Ag1 Al1 Se4 Zn2 (space group I-42m), interstitial H atom, in the growth limit that most favours this defect / r²SCAN with HSE06 band edges / formation energy at the VBM for charge state +1 0.57 eV / formation energy at the VBM for charge state 0 2.51 eV / formation energy at the VBM for charge state -1 3.62 eV
S3 Sb2 (space group P-1), missing S atom, Wyckoff position 2i (0.28, 0.43, 0.61), at the chemical potential limit that most favours the defect / r²SCAN+rVV10 with HSE06 band edges (remark: further charges may be stable; From another starting structure this defect rearranged the whole cell, so a lower form exists, its energies are upper limits, and its levels may be wrong) / ΔHf (EF = E_VBM + Eg/2) 0.68 eV
α-ZrI2 (space group P21/m), self-trapped electron / r²SCAN+rVV10 (remark: no self-trapped carrier was found) / trapping energy E_trap 0.00 eV
Ge7 Si25 (space group P1), (02-3) face, Ge5Si11 termination above Ge2Si14, from the bulk band edges / r²SCAN / CBM depth below vacuum 4.29 eV
O2 Sr1 (space group C2/c), N replacing O / HSE / (+1/0) defect level above the top of the valence band 1.42 eV / (+1/0) defect level below the bottom of the conduction band 3.75 eV / (0/-1) defect level above the top of the valence band 3.20 eV / (0/-1) defect level below the bottom of the conduction band 1.97 eV
Rb1 Sb2 (space group C2/m), missing Rb atom / HSE / (0/-1) defect level above the top of the valence band 0.08 eV / (0/-1) defect level below the bottom of the conduction band 0.80 eV
Cu2ZnSn0.5Ge0.5S4 (space group I-4), random alloy / HSE / theoretical band-gap energy (incl. SOC) 1.55 eV / theoretical band-gap bowing 0.20 eV [measured: undoped Cu2ZnSn0.5Ge0.5S4 (alloy, I-4): band gap 1.9 eV (spectroscopic ellipsometry at room temperature)]
Mg1 P2 Si1 (space group Pna21), Tb replacing Mg, in the growth limit that most favours this defect / r²SCAN with HSE06 band edges / formation energy at the VBM for charge state +1 0.14 eV / formation energy at the VBM for charge state 0 2.30 eV / formation energy at the VBM for charge state -1 4.77 eV / formation energy at the VBM for charge state -2 7.59 eV / formation energy at the VBM for charge state -3 10.82 eV
ordered PtTe0.5Se0.5 (space group R3m) / r²SCAN+rVV10 / enthalpy of formation -0.33 eV atom⁻¹
Cd1 Mg2 Se4 Zn1 (space group I-42m), missing Mg atom, in the growth limit that most favours this defect / r²SCAN+rVV10 with HSE06 band edges (remark: further charges may be stable) / ΔHf (EF = E_VBM + Eg/2) 1.72 eV
F1 Mg1 Sb1 Sr1 (space group P4/nmm), (101) face, Sr termination above MgF / r²SCAN / theoretical Eg(surface) 1.20 eV
BiCr3(BO3)4 (space group R32), (01-12) surface, ending in O over BiBO (out of BiCrB2O2) and O, from the bulk band edges / HSE / CBM depth below vacuum 1.86 eV
As1 Be1 P1 Sn1 (space group Cc), (010) face, As termination above Sn, from the bulk band edges / HSE / CBM depth below vacuum 3.93 eV
Er1 Rh3 Si2 (space group Imma), (110) face, Rh termination above Er / r²SCAN / work function φ 3.77 eV
Mg1 O5 Se2 (space group Pbcn), N replacing O, 4c (0, 0.43, 0.25) / r²SCAN with HSE06 band edges / 300 K emission peak width (FWHM) for capture of a CBM electron by the 0 charge state 0.54 eV
β-Ca2SiO4 (space group P21/c), Li on Ca's site, site 4e at 0.3 0.66 0.57 / r²SCAN with HSE06 band edges (remark: further charges may be stable) / ZPL energy for electron capture by the 0 charge state 5.15 eV / E_rel (e⁻ capture at q = 0) 1.66 eV / ⟨ħω⟩ (e⁻ capture, initial q = 0) 71 meV / lower-bound estimate of the Huang–Rhys parameter S for electron trapping in charge state 0 23.3 / classical barrier for electron capture by multiphonon emission at a center of charge 0 1.84 eV / Eem (radiative e⁻ capture, initial charge 0) 3.49 eV